First-principles data

With evGW@r2SCAN, we obtain for NaAgF<sub>2</sub> [P2<sub>1</sub>/m] (+1% uniaxial deformation along [100]) a computed bandgap of 4.31 eV.
With hybrid DFT (HSE06), we obtain for AuSnSb [F-43m] a computed bandgap of 0.00 eV.
Calculations on In<sub>3</sub>PAs<sub>2</sub> [P3m1] (lattice parameters set to In<sub>3</sub>PSb<sub>2</sub> values) with DFT (PBEsol) yield a computed bandgap of 0.00 eV. As measured, unstrained In3PAs2 (alloy, F-43m) has a band gap of 0.7 eV (0 K, transmission edge and photoluminescence).
With DFT (r2SCAN), we obtain for YKSTe [R3m] a computed bandgap of 1.79 eV.
With RS-DDH, we obtain for BaSr<sub>2</sub>TiSn<sub>2</sub>O<sub>9</sub> [P3m1] a computed bandgap of 5.21 eV.
Calculations on Cs<sub>2</sub>MgSnCl<sub>6</sub> [Fm-3m] with vdW-DF-cx yield a computed bandgap of 3.07 eV.
With PBEsol+DMFT, we obtain for TiMnGa<sub>2</sub> [P4/mmm] a computed bandgap of 0.00 eV.
With DFT (r2SCAN), we obtain for Ag<sub>5</sub>Cu [P4/mmm] a computed bandgap of 0.00 eV.
With HSE06+D3(BJ), we obtain for SiP [P-3m1] (+1% biaxial strain in the (0001) plane) a computed bandgap of 0.98 eV. Measurements on unstrained SiP (Cmc21) find a band gap of 1.71 eV.
With HSEsol, we obtain for MnP-type tungsten phosphide [Pnma] (+1% uniaxial deformation along [100]) a computed bandgap of 0.00 eV. Measurements on unstrained WP (Pnma) find a band gap of 0 eV (a metal, no gap).
Calculations on BaSr<sub>2</sub>Mg [P4mm] (lattice parameters set to BaSr<sub>2</sub>Zn values) with hybrid DFT (HSE06) yield a computed bandgap of 0.00 eV.
With DFT (LDA), we obtain for Y<sub>3</sub>N<sub>2</sub> [P-3m1] a computed bandgap of 0.00 eV.
With r2SCAN+SOC, we obtain for SrBi<sub>2</sub>O<sub>6</sub> [P-31m] ((10-10) in-plane biaxial strain of +3%) a computed bandgap of 1.75 eV. As measured, unstrained SrBi2O6 (P-31m) has an optical gap of 2.0 eV (diffuse reflectance).
Calculations on Nb2Pd [Fmmm] (+1% biaxial strain in the (100) plane) with HSE12s yield a computed bandgap of 0.00 eV.
Calculations on YTiN<sub>2</sub> [R-3m] with MS-PBEl yield a computed bandgap of 0.00 eV.
With MS1, we obtain for Y<sub>2</sub>CS [R3m] ((11-20) in-plane biaxial strain of -2.25%) a computed bandgap of 0.60 eV.
Calculations on La<sub>4</sub>CuIn<sub>3</sub> [Pmm2] (+0.5% uniaxial deformation along [010]) with HISS+SOC yield a computed bandgap of 0.00 eV.
Calculations on SrCaNI [R3m] (lattice parameters set to SrCaNBr values) with RS-DDH yield a computed bandgap of 3.15 eV.
Calculations on SrCdSi [P63/mmc] (on the lattice of SrZnSi) with DFT (LDA) yield a computed bandgap of 0.00 eV.
With DFT (PBEsol), we obtain for SbSO [I4/mmm] (-1% uniaxial deformation along [110]) a computed bandgap of 0.00 eV.
Calculations on TaCoGe [P4/nmm] (-0.75% uniaxial strain along [001]) with DFT (LDA) yield a computed bandgap of 0.00 eV.
Calculations on Cu<sub>2</sub>CdSnSTe<sub>3</sub> [Cm] with HISS+SOC yield a computed bandgap of 1.05 eV.
With MS-PBEl, we obtain for CdSnGeZnO4 [Pm] a computed bandgap of 0.94 eV.
With LDA+SOC, we obtain for ordered Zr<sub>3</sub>Ga<sub>0.5</sub>Al<sub>0.5</sub> [P-6m2] a computed bandgap of 0.00 eV.